DFT results

We ran DFT (r2SCAN) on the yttrium germanide Y2Ge3 (Immm, #71) and found that its ρ is 6.02 g/cm^3, its energy above the lowest-energy combination of other phases is 25 meV atom⁻¹, its E_coh is 4.78 eV/atom and its D(E_F) is 0.32 per eV per atom.
We ran r2SCAN+rVV10 on a neutral calcium vacancy in calcium bismuth oxide Ca4Bi2O (I4/mmm, #139) (Ca-rich) and found that its energy of formation is 3.2 eV.
We ran DFT (r2SCAN) on the (001) surface of Co13Ni2 (P-1) and found that its H2O adsorption energy ΔE_ads in the molecular state from r2SCAN is -0.50 eV.
We ran DFT (r2SCAN) on the (11-21) surface plane of Nb-Ni-Ga compound Nb2Ni3Ga (P63/mmc, #194) and found that its surface energy per unit area is 2.5 J m-2.
When the (10-14) surface plane of Ca-Al compound Ca2Al7 (R-3m, #166) is calculated with DFT (r2SCAN), the surface energy per unit area is 0.9 J m-2.
We ran DFT (r2SCAN) on the (110) surface plane of Hf-Al compound HfAl (Pnma, #62) (remark: perhaps lowered by a distortion) and found that its surface energy per unit area is 1.9 J m-2.
When Bi12SiO20 (I23) is calculated with derived from HSE06, and from the study of self-trapping (r2SCAN, with the carrier's self-interaction removed), with any spin-orbit correction, the calculated E_g (incl. any SOC shift) − STH level depth is 2.44 eV.
When the lanthanum platinum silicide La2Pt3Si (R-3m, #166) is calculated with DFT (r2SCAN), the cell volume per atom is 19 Å^3/atom.
We ran hybrid DFT (HSE06) on CuGaTeSe (Cc, #9) and found that its calculated E_g is 1.3 eV. In experiments on CuGaTeSe (I-42d), the band gap is 1.4 eV (film, optical transmittance and reflectance).
When the Y-Rh-In compound Y2Rh2In (P4/mbm, #127) is calculated with DFT (r2SCAN), the G-modulus is 33 GPa and the E is 90 GPa.
We ran DFT (r2SCAN) on the (11-24) surface of CrAs (P63/mmc) and found that its work function is 4.6 eV.
We ran r2SCAN with spin-orbit coupling on Pb2MgTeO6 (Fm-3m) and found that its Rashba contribution to the spin texture at the conduction band edge (r2SCAN) is 0.00 % and its valence-band-edge valley splitting calculated with r²SCAN is 0.000 meV.
When the barium silver telluride BaAg4Te3 (P4/mmm, #123) is calculated with hybrid DFT (HSE06), the calculated smallest direct gap is 1.05 eV.
We ran HSE06+D3 on the dysprosium tungsten oxide DyWO4 (P2/c, #13) and found that its E_form is -2.8 eV/atom.
When a neutral nitrogen vacancy in titanium nitride Ti3N2 (C2/m, #12) (N-rich) is calculated with DFT (r2SCAN), the energy of formation is 4.0 eV.
When the silver lead telluride Ag2PbTe3 (Imm2, #44) is calculated with hybrid DFT (HSE06), the calculated E_g is 0.0 eV.
We ran RPA, on RPBE's structures on the Al2SiS (110) surface (I-42d, #122) (sites: 1) and found that its E_ads^RPA(CO) is -0.34 eV.
We ran DFT (r2SCAN) on a nitrogen interstitial in scandium magnesium oxide Sc2MgO (R-3m, #166) and found that its total magnetic moment of the cell with one extra N atom relative to the pristine cell is 0.00 μB.
We ran the study of a defect in HSE06 (with r2SCAN's lattice and size correction) on a substitutional germanium impurity at the tellurium site in Bi2W3O10(TeO3)2 (C2/c, #15) and found that its defect acceptor ionization energy E_A − E_V calculated with HSE06 is 2.61 eV and its distance of the deepest charge transition level from the closer band edge, calculated with HSE06 is 1.72 eV.
We ran RPBE on the (011) surface plane of hafnium zirconium nitride HfZrN (Pmn21, #31) and found that its non-dissociative N2 adsorption energy with the RPBE functional is -1.72 eV.
We ran r2SCANh on the rubidium nickel arsenide Rb2NiAs2 (Cmcm, #63) and found that its calculated smallest direct gap is 1.28 eV, its calculated fundamental gap including spin–orbit effects is 1.25 eV, its ρ is 4.35 g/cm^3 and its energy above the lowest-energy combination of other phases is -61 meV atom⁻¹.
We ran DFT (r2SCAN) on La3Pd2Cu9 (Immm) and found that its E_form is -0.3 eV/atom.
We ran the study of a defect (r2SCAN, against HSE06's band edges) on a substitutional cobalt impurity at the tin site in Mg2SnGeP4 (I-4, #82) and found that its ΔE_f of the defect at midgap under optimal growth conditions for its formation is 2.93 eV and its defect formation energy at mid-gap on the lowest-energy site under the most favorable growth conditions is 2.93 eV.
When the Fe-Zn compound Fe5Zn3 (R-3m, #166) is calculated with DFT (r2SCAN), the largest atomic magnetic moment is 2.91 μB, the magnetization is 1.51 T, the Fermi-level spin polarization magnitude is 12 % and the magnetic energy difference ΔE = E_other − E_FM (lowest-energy other order) is 70 meV per magnetic atom.